First-principles data

Cd2SnSe2S2 in Fmm2 by PET-OMat-S (machine-learned potential) -> volume 29.4 A^3/atom
TaNi2Cu in I4/mmm by r2SCAN meta-GGA -> bulk resistivity at room temperature 38.8 μΩ·cm
LiZr₃ in Cmcm by optB88-vdW -> formation enthalpy 0.17 eV atom⁻¹
HgO in P6₃mc by DFT-LDA (remark: doubtful) -> volume 16.2 A^3/atom [expt.: HgO (Imm2): volume 16.13 Å³/atom (diffraction)]
KAgBr₂ in P4/nmm by DFT (PBEsol) -> volume 31.7 A^3/atom
Ba₄MgAl in P4/mmm, at the lattice parameters of Ba₄MgIn by HSE06 hybrid DFT -> lowest Γ-point phonon frequency excluding acoustic modes (imaginary reported as negative) 25.99 cm^-1
Sc4BiSb3Te4 in I4mm, on the lattice of Sc4BiSb3Se4 by optB88-vdW -> density of states N(E) averaged over approximately E_F ± 0.4 eV 0.430 states/eV per atom
rock-salt SnTe in Fm-3m by DFT-LDA -> Hill-averaged shear modulus G_H 33.55 GPa, Hill Young's modulus E_H 82.73 GPa, elastic constant C11 150.0 GPa, elastic constant C12 2.44 GPa, elastic constant C44 18.55 GPa, Poisson's ratio (Hill) 0.233 [expt.: shear modulus 20.8 GPa (isotropic average of measured elastic constants), Young's modulus 51.2 GPa (ultrasonic pulse echo), C11 112.5 GPa (298 K), C12 7.5 GPa (298 K), C44 11.72 GPa (298 K), Poisson's ratio 0.267 (isotropic average of measured elastic constants)]
CaLiPb in I4/mmm by HSE06 hybrid DFT -> density of states N(E) averaged over approximately E_F ± 0.2 eV 0.498 states/eV per atom
Sr₂ZrPbO₆ in Pm by HSE06 hybrid DFT (remark: without LO-TO splitting) -> highest phonon wavenumber at q = 0 (without LO–TO splitting) 752 cm^-1
chalcopyrite-type ZnSnSb₂, under biaxial strain of +3.6% in the (001) plane, other dimensions fixed by AM05 -> E(ε) − E(0) 22.86 meV per atom, mean biaxial stress (tension positive) 3.059 GPa
Al₂SSe₂ in Cc, (010)-plane biaxial strain: +2% by DFT (PBEsol) -> total (electronic + ionic) dielectric constant 9.3
LaGa2Sb in P4/mmm by DFT (PBEsol) -> density of states N(E) averaged over approximately E_F ± 0.2 eV 0.405 states/eV per atom, Hill-averaged shear modulus G_H 40.60 GPa, Hill Young's modulus E_H 100.8 GPa, elastic constant C11 112.7 GPa, elastic constant C12 53.68 GPa, elastic constant C13 38.77 GPa
TiAs in P6₃/mmc, under 2.5 GPa pressure by r2SCAN-L -> calculated E_gap 0.00 eV
MgIn2Se4 in I-42m by r2SCAN meta-GGA -> density ρ 4.711 g cm⁻³, mean nearest-neighbor separation 2.589 angstrom, cell parameter a 5.816 angstrom, cell length c 11.88 angstrom, average nearest-neighbor distance at the 4-coordinate In site 2.608 angstrom
Nb₂Ni in I4/mcm, (100)-plane biaxial strain: +1.6% by DFT (PBEsol) (remark: without LO-TO splitting) -> highest phonon wavenumber at q = 0 (without LO–TO splitting) 293 cm^-1
GaN, strained +2.25% in shear between [11-20] and [1-100] by r2SCAN meta-GGA -> calculated minimum direct energy gap 2.281 eV [expt.: unstrained GaN (wurtzite, P63mc): band gap 3.51 eV (2 K)]
Mg₂ZnCd₂O₅ in Imm2 by MACE-MPA-0 (machine-learned potential) -> volume 14.0 A^3/atom
Sc₂GaN₃ in P-3m1, (0001)-plane biaxial strain: +0.5% by LAK -> calculated minimum direct energy gap 2.623 eV
ordered ZnS₀.₂Te₀.₈ in R3m by r2SCAN0 -> calculated minimum direct energy gap 2.355 eV
V₂O₅ in Cc by HLE16 -> calculated E_gap 1.25 eV [expt.: V2O5 (orthorhombic layered (Pmmn)): optical gap 2.24 eV (optical transmission)]
Ra₄AsP₃H₄ in R3m by HSE06 hybrid DFT -> calculated E_gap 1.66 eV
VRhSn in F-43m, at the lattice parameters of TaRhSn by B1WC -> calculated minimum direct energy gap 1.676 eV
Pt₆Cd₃Ag in Pm by PET-MAD-S 1.6 (machine-learned potential) -> Hill-averaged shear modulus G_H 46.99 GPa, Hill Young's modulus E_H 128.2 GPa, highest phonon frequency at q = 0 for the cell used in the calculation 206.5 cm^-1, formation energy referenced to the R-3m phases of Pt₃Ag₂ and Pt₃Cd₂ -6.237 meV per atom, Poisson's ratio (Hill) 0.364, speed of sound (longitudinal, polycrystalline) 3.672 km s⁻¹